{"formula": "PdPb2Bi", "sg": "Cmce", "case": "no spin", "xc": "r²SCAN", "ρ [g/cm³]": 11.36, "E_coh [eV/atom]": 3.14, "electronic density of states at the Fermi level N(EF) [per eV per atom]": 0.57}
{"formula": "Co2O(PO4)", "sg": "P-1", "xc": "r2SCAN+U", "shear modulus μ [GPa]": 65, "E [GPa]": 166}
{"formula": "Be₃Al₂Si₅C₈", "sg": "P3m1", "xc": "HSE06", "theoretical Eg (direct) [eV]": 2.47}
{"formula": "Ga₃Te₄I₂Br₉", "sg": "P1", "xc": "r2SCAN+rVV10", "formation enthalpy [eV/atom]": -0.60}
{"formula": "Eu₂GeSe₄", "sg": "P2₁", "xc": "r2SCAN+rVV10", "cell volume per atom [Å^3/atom]": 27.2, "experimental value": "volume = 28.02 Å³/atom (diffraction)"}
{"formula": "LaNb₂O₆", "sg": "Pmma", "xc": "r²SCAN", "remark": "the magnetic order is undecided", "magnetization M [μB per atom]": 0.05}
{"formula": "Mn₂CuZn", "sg": "Fm3̄m", "xc": "r²SCAN", "ρ [g/cm³]": 7.29, "E_coh [eV/atom]": 3.03, "electronic density of states at the Fermi level N(EF) [per eV per atom]": 0.51}
{"formula": "Mg₂MnN₃", "sg": "Cmc2₁", "xc": "r²SCAN", "shear modulus μ [GPa]": 42, "E [GPa]": 112}
{"formula": "BaPb₂F₆", "sg": "Immm", "xc": "DD-r2SCANH with spin-orbit coupling", "excess of the smallest direct bandgap over the fundamental bandgap at the DD-r2SCANH level [eV]": 0.42}
{"formula": "RbCuFeF₇", "sg": "P2₁", "xc": "r2SCAN+U", "formation enthalpy [eV/atom]": -2.38}
{"formula": "HoAu₄", "sg": "Pmm2", "xc": "PBE", "decomposition energy (negative if stable) [meV/atom]": 23}
{"formula": "NiSi₃P₄", "sg": "I4̄2m", "xc": "PBE", "formation enthalpy [eV/atom]": -0.27}
{"formula": "NaMnF₃", "sg": "Cmcm", "xc": "HSE06", "theoretical band gap [eV]": 5.03}
{"formula": "Sr₂HgPb", "sg": "Fm3̄m", "xc": "HSE06", "theoretical band gap [eV]": 0.31}
{"formula": "Ba₂LuBiO₆", "sg": "C2/m", "xc": "r²SCAN", "magnetization M [μB per atom]": 0.00}
{"formula": "SrLuScO₄", "sg": "Cmc2₁", "xc": "r²SCAN", "magnetization M [μB per atom]": 0.00}
{"formula": "half-Heusler LaPdBi", "xc": "HSE06", "cell volume per atom [Å^3/atom]": 27.4}
{"formula": "Rb₃BO₃", "sg": "P1̄", "xc": "PBE", "formation enthalpy [eV/atom]": -1.84}
{"formula": "MgInGaO₄", "sg": "R3m", "xc": "r²SCAN", "shear modulus μ [GPa]": 67, "E [GPa]": 177}
{"formula": "NaPbBrF₂", "sg": "Cmcm", "xc": "r2SCAN+rVV10", "formation enthalpy [eV/atom]": -2.30}
{"formula": "Be₂CoO₃", "sg": "Cmc2₁", "xc": "r²SCAN", "formation enthalpy [eV/atom]": -2.32}
{"formula": "Sr₂Fe₂OSe₂F₂", "sg": "I4/mmm", "xc": "r²SCAN", "cell volume per atom [Å^3/atom]": 17.2}
{"formula": "RbMnVS₄", "sg": "I4̄", "xc": "PBE", "cell volume per atom [Å^3/atom]": 28.4}
{"formula": "cubic perovskite KMnF₃", "sg": "Pm3̄m", "xc": "r²SCAN", "cell volume per atom [Å^3/atom]": 14.7, "experimental value": "volume = 14.68 Å³/atom (240 K, diffraction)"}
{"formula": "HoFeO₃ perovskite", "xc": "a study of an altermagnet's splitting in HSE06 (with r2SCAN+U's k-mesh correction)", "remark": "from a coarse k-mesh", "HSE06-calculated average altermagnetic (AM) splitting of opposite-spin bands [eV]": 0.019}
{"formula": "orthorhombic SrHfO₃", "sg": "Pnma", "xc": "HSE06", "theoretical band gap [eV]": 5.84, "experimental value": "SrHfO3 (Pnma): band gap = 6.1 eV (film, spectroscopic ellipsometry)"}
{"formula": "KTl2PdCl5", "sg": "P4/mmm", "xc": "r2SCAN+rVV10", "largest atomic magnetic moment [Bohr magnetons]": 0.78, "magnetic polarization J [T]": 0.00}
{"formula": "LiGaSi2O6", "sg": "P21/c", "xc": "r²SCAN", "ρ [g/cm³]": 3.77, "decomposition energy (negative if stable) [meV/atom]": 12, "E_coh [eV/atom]": 5.79}
{"formula": "CaSiN₂", "sg": "I4̄2d", "xc": "r2SCANh", "theoretical band gap [eV]": 5.29, "experimental value": "CaSiN2 (Pbca): optical gap = 4.5 eV (at an unstated temperature, by diffuse reflectance)"}
{"formula": "Ra₂CdH₆", "sg": "Fm3̄m", "xc": "r²SCAN", "formation enthalpy [eV/atom]": -0.33}
{"formula": "Hf2TiN4", "sg": "R3m", "xc": "HSE06", "theoretical band gap [eV]": 2.20}
{"formula": "Cs3TaS4", "sg": "P213", "xc": "DD-r2SCANH with spin-orbit coupling", "excess of the smallest direct bandgap over the fundamental bandgap at the DD-r2SCANH level [eV]": 0.02}